Computed values

| formula | symmetry | case | theory | computed energy band gap [eV] | lab value |
|---|---|---|---|---|---|
| trigonal CaSnSeO6 | P312 | - | GW (G0W0@PBE) | 4.57 | - |
| cubic Na3AuO | Pm-3m | +3% biaxial strain parallel to (001), zero out-of-plane strain | hybrid DFT (HSE06) | 1.76 | - |
| tetragonal Ba2Al4Si3Ge | P-4m2 | - | SG4 | 0.00 | - |
| AlSb | F-43m | -1% uniaxial strain along [111] | hybrid DFT (HSE06) | 1.70 | unstrained AlSb (F-43m): band gap = 1.6 eV (300 K) |
| tetragonal Y4Ti4SiGe3 | I4mm | - | DFT-PBEsol | 0.00 | - |
| TiNb4 | Fmmm | - | DFT (LDA) | 0.00 | - |
| tetragonal RuPtNiAl3 | P4mm | - | hybrid DFT (HSE06) | 0.00 | - |
| monoclinic Rb2CsKAg4Se4 | C2/m | - | SCAN+rVV10 | 0.46 | - |
| tetragonal TiNb2Al2 | P4/mbm | - | mBEEF | 0.00 | - |
| Bi2O2Se | I4/mmm | +1.5% uniaxial strain along [001] | hybrid DFT (HSE06) | 1.21 | - |
| rhombohedral GaAlSb2S6 | R3m | - | DD-r²SCANH | 1.08 | - |
| hexagonal V4SiSnC2 | P-6m2 | same cell size and shape as V4GaSnC2 | hybrid DFT (HSE06) | 0.00 | - |
| TaNb5N6 | R32 | - | DFT (r2SCAN) | 0.00 | - |
| rhombohedral VNbC2 | R-3m | - | DFT (LDA) | 0.00 | - |
| trigonal BaSi2 | P-3m1 | +1.5% biaxial strain in the (10-10) plane | r²SCAN+rVV10+SOC | 0.00 | unstrained BaSi2 (Pnma): band gap = 1.24 eV (diffuse reflectance) |
| tetragonal SrCoCu2O4 | P4/mmm | - | PBEsol+SOC | 0.00 | - |